Simulation summary

crystal; symmetry; case; functional; remark; bulk resistivity at room temperature [micro-ohm cm]; measured
zirconium niobium boride (ZrNbB4); No. 51; superlattice with a 2 + 2 repeat; DFT (PBEsol); -; 12; -
Hf2ZrCN2; No. 139; -; r2SCAN meta-GGA; -; 14; -
MoP2; Cmc21; -; r2SCAN meta-GGA; doubtful; 40; resistivity = 25.78 μΩ cm (orthorhombic Cmc21, single crystal, 300 K, four-probe resistivity)
corundum-type titanium sesquioxide; -; -; DFT (PBEsol); doubtful; 124; -
V4Cu2CN; No. 164; -; r2SCAN meta-GGA; -; 57; -
CaPtIn5 intermetallic; No. 123; -; r2SCAN meta-GGA; -; 14; -
Ti5VAl2C4; P3m1; -; r2SCAN meta-GGA; -; 33; -
ZrTiCSe; No. 160; -; DFT (PBEsol); doubtful; 32; -
MoRu3RhAl3 intermetallic; No. 38; -; r2SCAN meta-GGA; doubtful; 27; -
MgPtZn; Amm2; -; r2SCAN meta-GGA; -; 9; -
Sc2Zr2Cd intermetallic; No. 139; -; r2SCAN meta-GGA; -; 71; -
Ca2Ni3Sn; R-3m; -; DFT (PBEsol); -; 23; -